Within r2SCAN + spin-orbit coupling, electrons as charge carriers in Al2 Se3 (space group Cc, #9) is found to have a Seebeck coefficient S at T = 300 K and doping concentration 1e+18 cm⁻³ of -318 μV K⁻¹, a Seebeck coefficient S at T = 300 K and doping concentration 1e+19 cm⁻³ of -144 μV K⁻¹, a Seebeck coefficient S at T = 300 K and doping concentration 1e+20 cm⁻³ of -111 μV K⁻¹ and a Seebeck coefficient S at T = 300 K and doping concentration 1e+21 cm⁻³ of -47 μV K⁻¹.
Within r²SCAN, CaFe2O4-type MgAl₂O₄ is found to have a coefficient of thermal expansion (CTE) in the a direction at 300 K of 6.0 ppm/°C, a thermal expansion coefficient along the b axis at 300 K of 9.1 ppm/°C and a lattice thermal expansion coefficient (1/c)(dc/dT) at 300 K of 11.2 ppm/°C. When MgAl2O4 (Fd-3m) is measured, the linear thermal expansion coefficient is 5.95 10⁻⁶/K (295 K). When MgAl2O4 (spinel, Fd-3m) is measured, the linear thermal expansion coefficient is 7.45 10⁻⁶/K (single crystal, 298 to 1073 K).
Zn3BeSe4 (space group I-42m) was studied in r²SCAN (remark: signs depend on the cell's orientation), where its bare electronic contribution to r63 equals 1.60 pm/V and its bare electronic contribution to r41 equals 1.62 pm/V.
Within r²SCAN, As1 Be1 P1 Sn1 (space group Cc, #9) is found to have a band center of the strongest IR absorption of 559 1/cm, an integrated IR intensity (strongest peak) of 288 km/mol, a sum of IR intensities of 1124 km/mol and a maximum polar LO phonon wavenumber of 575 1/cm.
Within r2SCAN+U, Co1 Mg14 O16 V1 (space group P4/mmm, #123) (at 600 kelvin) is found to have a 100 × F_cubic/F_harmonic at classical thermal displacements of 18 and a four-phonon share of heat-carrying phonon scattering in per cent of 10.
Within HSE06 + spin-orbit coupling, NaSi (space group C2/c) is found to have an intrinsic Seebeck coefficient along the direction of highest electrical conductivity at 900 K of 257 μV K⁻¹, an undoped Seebeck coefficient along the second-best conducting direction at 900 K of -982 μV K⁻¹ and a S (undoped, third-best conducting axis, 900 K) of -752 μV K⁻¹.
Within HSE06 + spin-orbit coupling, mobile holes (h⁺) in Mg(ClO₃)₂·2H₂O (space group P2₁/c, #14) is found to have a Seebeck coefficient S at T = 900 K and doping concentration 1e+18 cm⁻³ of 835 μV K⁻¹, a Seebeck coefficient S at T = 900 K and doping concentration 1e+19 cm⁻³ of 636 μV K⁻¹, a Seebeck coefficient S at T = 900 K and doping concentration 1e+20 cm⁻³ of 438 μV K⁻¹ and a Seebeck coefficient S at T = 900 K and doping concentration 1e+21 cm⁻³ of 242 μV K⁻¹.
As2 Ba1 In2 (space group P2/m, #10) was studied in r2SCAN+rVV10, where its vibrational Helmholtz free energy at 50 K equals 21 meV per atom, its vibrational Helmholtz free energy at 100 K equals 15 meV per atom, its vibrational Helmholtz free energy at 200 K equals -11 meV per atom, its vibrational Helmholtz free energy at 298 K equals -49 meV per atom, its vibrational Helmholtz free energy at 600 K equals -209 meV per atom and its vibrational Helmholtz free energy at 1000 K equals -481 meV per atom.